DFT results

| crystal | space group | system | lab value | functional | result |
|---|---|---|---|---|---|
| KH3F4 | R-3c, no. 167 | uniaxial strain ε = +3% along [1-100] | unstrained KH3F4 (R-3c): a = 7.458, c = 11.818 Å (173 K) | DFT (PBE) | a-axis length 7.599 Å; unit-cell parameter c 12.64 Å; crystallographic density Dx 1.897 g/cc; average nearest-neighbour interatomic distance 1.268 Å; shortest bond length from K to its first coordination sphere 2.738 Å; maximum first-shell K–neighbour separation r_max 2.788 Å |
| Pb4Ti2Sb2O13 | Imm2, no. 44 | -1.5% equibiaxial strain in (100) | - | DFT (PBE) | a-axis length 7.504 Å; unit cell dimension b 7.365 Å; unit-cell parameter c 10.43 Å; crystallographic density Dx 7.925 g/cc; average nearest-neighbour interatomic distance 2.057 Å; shortest bond length from Pb to its first coordination sphere 2.310 Å |
| Ti2CSn MAX phase | - | +0.8% equibiaxial strain in (0001) | unstrained Ti2CSn (211 MAX phase, P63/mmc): a = 3.163, c = 13.679 Å, density 6.36 g/cm³ (theoretical density from lattice parameters) | DFT (PBEsol) | a-axis length 3.165 Å; unit-cell parameter c 13.57 Å; crystallographic density Dx 6.389 g/cc; average nearest-neighbour interatomic distance 2.332 Å; shortest bond length from Ti to its first coordination sphere 2.131 Å; maximum first-shell Ti–neighbour separation r_max 2.131 Å |
| InSn2N | P63/mmc, no. 194 | - | - | DFT (PBE) | a-axis length 3.333 Å; unit-cell parameter c 17.88 Å; crystallographic density Dx 7.074 g/cc; average nearest-neighbour interatomic distance 2.660 Å |
| FeCoSi4 | R-3m | +2.4% biaxial strain in the (0001) plane | - | DFT (PBEsol) | a-axis length 3.870 Å; unit-cell parameter c 18.08 Å; crystallographic density Dx 4.824 g/cc; average nearest-neighbour interatomic distance 2.315 Å; shortest bond length from Si to its first coordination sphere 2.312 Å; maximum first-shell Si–neighbour separation r_max 2.342 Å |
| LaMn2F11 | I4/mcm | - | - | PBE+U | a-axis length 8.746 Å; unit-cell parameter c 10.45 Å |
| Fe4Co3Pd | Im-3m, no. 229 | - | - | DFT (PBEsol) | a-axis length 5.722 Å; crystallographic density Dx 8.981 g/cc; average nearest-neighbour interatomic distance 2.478 Å |
| ordered Hf0.25Zr0.75C | C2/m, no. 12 | - | - | DFT (PBE) | a-axis length 11.01 Å; unit cell dimension b 3.320 Å; unit-cell parameter c 5.749 Å; crystallographic density Dx 8.028 g/cc; average nearest-neighbour interatomic distance 2.340 Å; conventional unit cell angle β 100.0 ° |
| Pt3Pd | Cmmm, no. 65 | uniaxial strain ε = -1% along [100] | - | DFT (PBEsol) | a-axis length 5.483 Å; unit cell dimension b 7.855 Å; unit-cell parameter c 2.759 Å; crystallographic density Dx 19.33 g/cc; average nearest-neighbour interatomic distance 2.741 Å; shortest bond length from Pd to its first coordination sphere 2.741 Å |
| violarite (FeNi2S4) | Fd-3m | - | a = 9.464 Å (cubic), density 4.725 g/cm³ (violarite, spinel type, 298 K, X-ray diffraction) | DFT (PBEsol) | a-axis length 9.244 Å; crystallographic density Dx 5.070 g/cc; average nearest-neighbour interatomic distance 2.135 Å; shortest bond length from Fe to its first coordination sphere 2.083 Å; maximum first-shell Fe–neighbour separation r_max 2.083 Å |
| Mn2Fe3PdNi4 | P4mm | - | - | DFT (PBE) | a-axis length 2.648 Å; unit-cell parameter c 17.49 Å; crystallographic density Dx 8.373 g/cc; average nearest-neighbour interatomic distance 2.533 Å; shortest bond length from Fe to its first coordination sphere 2.511 Å; maximum first-shell Fe–neighbour separation r_max 2.683 Å |
| rutile germanium dioxide | - | - | a = 4.396 Å (298 K, X-ray powder diffraction), density 6.239 g/cm³ (α, tetragonal, 293 K) | DFT (PBE) | a-axis length 4.489 Å; unit-cell parameter c 2.906 Å; crystallographic density Dx 5.933 g/cc; average nearest-neighbour interatomic distance 1.900 Å; shortest bond length from Ge to its first coordination sphere 1.900 Å; maximum first-shell Ge–neighbour separation r_max 1.950 Å |
| ordered Sn0.5Ge0.5N | Ima2, no. 46 | +1% equibiaxial strain in (001) | - | DFT (PBE) | a-axis length 5.765 Å; unit cell dimension b 7.890 Å; unit-cell parameter c 5.134 Å; crystallographic density Dx 6.240 g/cc; average nearest-neighbour interatomic distance 1.979 Å; shortest bond length from Ge to its first coordination sphere 1.844 Å |
| ScYLu2O6 | R32, no. 155 | at a pressure of 3 GPa | - | DFT (PBEsol) | a-axis length 5.660 Å; unit-cell parameter c 14.00 Å; crystallographic density Dx 7.439 g/cc; average nearest-neighbour interatomic distance 2.069 Å; shortest bond length from Lu to its first coordination sphere 2.131 Å; maximum first-shell Lu–neighbour separation r_max 2.176 Å |
| OsSbSe | P21/c, no. 14 | +2.4% equibiaxial strain in (001) | unstrained OsSbSe (arsenopyrite type, P21/c): density 10.89 g/cm³ (298 K, X-ray density) | DFT (PBEsol) | a-axis length 6.522 Å; unit cell dimension b 6.446 Å; unit-cell parameter c 6.373 Å; crystallographic density Dx 10.60 g/cc; average nearest-neighbour interatomic distance 2.528 Å; shortest bond length from Se to its first coordination sphere 2.468 Å |
| 2H-tungsten diselenide | - | -1% equibiaxial strain in (0001) | unstrained WSe2 (P63/mmc): a = 3.286 Å (synchrotron powder XRD); unstrained WSe2 (hexagonal, P63/mmc): density 9 g/cm³ | PBE+D3(BJ) | a-axis length 3.248 Å; unit-cell parameter c 12.84 Å; crystallographic density Dx 9.676 g/cc; average nearest-neighbour interatomic distance 2.530 Å; shortest bond length from Se to its first coordination sphere 2.530 Å; maximum first-shell Se–neighbour separation r_max 2.530 Å |